Computed values

With r2SCAN, we obtain for Bi₂Sr₅OTe in P4/mmm (at p = 1.5 GPa) an atomic volume of 32 Å³ per atom.

With r2SCAN, we obtain for chalcopyrite-type CuPN₂ an atomic volume of 10 Å³ per atom.

Calculations on Sr2CuZn2Sb3 in P63/mmc (at 0.5 GPa) with r2SCAN yield an atomic volume of 27 Å³ per atom.

With r2SCAN+D3(BJ), we obtain for LiAsO2 in P4/nmm a median optical transition energy of 3.967 eV.

With PET-OMat-S (machine-learned potential), we obtain for LaNiNb2O7Br in P4/mmm a wavenumber of the lowest-lying optical phonon at the Brillouin zone centre (negative if imaginary) of 31.59 cm-1.

With PET-MAD-S 1.6 (machine-learned potential), we obtain for BiSc₅Te₄ in Immm a VRH shear modulus G of 32.55 GPa, an aggregate Young's modulus Y (VRH) of 83.49 GPa, a Poisson's ratio (Hill) of 0.282, a polycrystalline P-wave velocity of 4.200 km/s, a transverse acoustic velocity v_T in polycrystalline form of 2.312 km/s and a Debye temperature from elastic constants of 259.8 K.

Calculations on ordered AlSe₀.₅S₀.₅ in R3m with PBEsol+D3 yield a wavenumber of the lowest-lying optical phonon at the Brillouin zone centre (negative if imaginary) of 73.25 cm-1.

With MACE-MPA-0 (machine-learned potential), we obtain for Mn₄WTi in F-43m a polycrystalline P-wave velocity of 5.374 km/s, a transverse acoustic velocity v_T in polycrystalline form of 2.522 km/s and a Debye temperature from elastic constants of 362.9 K.

Calculations on W2SO5 in P4mm (+2.4% shear strain between [001] and [110]) with WC yield a computed lowest direct band-gap energy E_dir of 0.328 eV.

Calculations on Mo3GeSi5 in I4mm with optPBE-vdW yield an atomic volume of 14 Å³ per atom.

With r2SCAN, we obtain for hexagonal close-packed Ni (applied [0001]–[1-100] shear of +1.5%) a DOS within ~0.2 eV of E_F of 1.514 states/eV per atom, a mean Fermi speed of 2.715 10⁵ m/s, an electron spin polarization in an energy window around E_F of -80.68 %, a maximum site-projected spin moment of 0.721 Bohr magnetons, a strain-induced change in total energy of 0.437 meV/atom and a tangential stress of 0.865 GPa. When unstrained Ni (Fm-3m) is measured, the ordered moment is 0.62 μB (for Ni, neutron scattering).

Calculations on HgMnTe₂ in R-3m (spin arrangement: tetrahedral) with PBEsol yield a total magnetic moment per atom of 0.0 Bohr magnetons per atom.

With PET-OMat-S (machine-learned potential), we obtain for In₄Cu in I4₁/a an elastic constant C44 of 7.24 GPa, a Poisson's ratio (Hill) of 0.382, a polycrystalline P-wave velocity of 2.395 km/s, a transverse acoustic velocity v_T in polycrystalline form of 1.045 km/s and a Debye temperature from elastic constants of 122.0 K.

Calculations on MgHg5Se6 in R3 with MACE-MPA-0 (machine-learned potential) yield an elastic constant C44 of 11.57 GPa, a Poisson's ratio (Hill) of 0.353, a polycrystalline P-wave velocity of 2.876 km/s, a transverse acoustic velocity v_T in polycrystalline form of 1.371 km/s and a Debye temperature from elastic constants of 147.2 K.

Calculations on ordered WReS₂.₅Te₁.₅ in P3m1 with SCAN+rVV10 yield a DOS within ~0.4 eV of E_F of 0.334 states/eV per atom.

With LDA, we obtain for AlB5N6 in P3m1 a computed E_g of 3.1 eV.

Calculations on SbSeO in I4/mmm with LAK yield a computed lowest direct band-gap energy E_dir of 0.521 eV.

Calculations on NiSbSn in R-3m with PBEsol yield an atomic volume of 20 Å³ per atom.

With PET-OMat-S (machine-learned potential), we obtain for Zr₂HfN in Immm (remark: without LO-TO splitting) a highest Γ-point phonon frequency of 534 cm-1.

With PBEsol, we obtain for Ag₃Ni₄ in I4/mmm a total magnetic moment per atom of 0.3 Bohr magnetons per atom.

Calculations on monoclinic tetrathiafulvalene (C₆H₄S₄) (at p = 8 GPa) with HSE06+D3(BJ) yield a computed lowest direct band-gap energy E_dir of 1.504 eV.

Calculations on GaSc₄YN₆ in P2/m (uniaxial strain ∥ [100]: +4.5%) with r2SCAN yield a maximum first-shell bond length around nitrogen of 2.504 angstrom and a strain averaged over the two transverse directions of -0.770 %.

Calculations on MoRb₂Br₅I in I4mm with PBEsol+DMFT yield a largest paramagnetic-state d-shell local moment at long times of 1.921 Bohr magnetons, a highest instantaneous on-site magnetic moment of the d electrons of 2.361 Bohr magnetons and a QP mass enhancement of 3.318.

Calculations on VRbSiO₄ in Pna2₁ with PBE+U yield a cell parameter a of 9.060 angstrom, a lattice parameter b of 9.667 angstrom and a cell parameter along the c axis of 5.555 angstrom.

Calculations on ZnSiP₂ in Pna2₁ (uniaxial strain ∥ [100]: -1.5%) with r2SCAN yield an E_onset (α = 10 μm⁻¹) of 2.985 eV, a R at 589 nm of 30.62 %, a refractive index n (λ = 589 nm) of 3.478, an optical constant k at λ = 589 nm of 0.001, a refractive index n (λ = 193 nm) of 1.806 and an optical constant k at λ = 193 nm of 2.743. Experiment gives unstrained ZnSiP2 (I-42d) a refractive index of 3.31 (at 600 nm, in the basal plane, 300 K).

Calculations on C₃BrN in P2₁/m with PBEsol+D3 yield a CBM effective mass of 0.80 mₑ.

With r2SCAN, we obtain for Pb₄S₃ in R-3m an incompressibility of 46 GPa.

Calculations on NbHf₃O₈ in P-4m2 with PBEsol yield a DOS within ~0.4 eV of E_F of 0.297 states/eV per atom.

Calculations on Ba2Pd6GaAs in R-3m (-1.5% uniaxial strain along [0001]) with OFR2 (remark: doubtful: the average over energy may be far from the value at the Fermi level itself, and can even change the other way) yield a DOS within ~0.2 eV of E_F of 0.310 states/eV per atom.

With r2SCAN, we obtain for GdKSeS in P2/m a ΔH_f of -2.1 eV/atom.

Calculations on PdTeO₃ in P2₁/m ((001) in-plane biaxial strain of -1%) with GW (G0W0@r2SCAN) yield an E_onset (α = 10 μm⁻¹) of 2.961 eV, a R at 589 nm of 19.07 %, a refractive index n (λ = 589 nm) of 2.550, an optical constant k at λ = 589 nm of 0.029, a refractive index n (λ = 193 nm) of 2.184 and an optical constant k at λ = 193 nm of 1.177.

Calculations on Cs2Ca2PAs in P4mm (on the lattice of Cs2Sr2PAs) with B1WC yield a computed E_g of 2.0 eV.